First-principles data

Q: What does DFT-PBEsol give for PdNiGeSi (Pm)?
A: The mean atomic volume is 14 Å^3/atom.

Q: What does DFT-r2SCAN give for marcasite-type OsAs₂?
A: The mean atomic volume is 17 Å^3/atom.
Measurements on OsAs2 (Pnnm) find a volume of 16.66 Å³/atom (298 K, diffraction).

Q: What does GFN1-xTB (tight binding) give for zinc blende germanium carbide?
A: The mean atomic volume is 12 Å^3/atom.

Q: What does DFT (LDA) give for ordered Ba₀.₅Sr₀.₅O (R3̄m) (P2/m order)?
A: The mean atomic volume is 18 Å^3/atom.

Q: What does GFN1-xTB (tight binding) give for SiGe (P-3m1)?
A: The mean atomic volume is 23 Å^3/atom.

Task: estimate the SevenNet-0 (machine-learned potential) result for ordered W₀.₅Mo₀.₅N (Pmm2) (+2% biaxial strain in the (010) plane).
Answer: mean atomic volume 11 Å^3/atom

Task: estimate the MACE-MPA-0 (machine-learned potential) result for W2MoSi6 (C2/m) (-1% biaxial strain in the (001) plane).
Answer: mean atomic volume 13 Å^3/atom

Q: What does EAM (force field) give for W2CuAl5 (P4/mmm)?
A: The mean atomic volume is 16 Å^3/atom.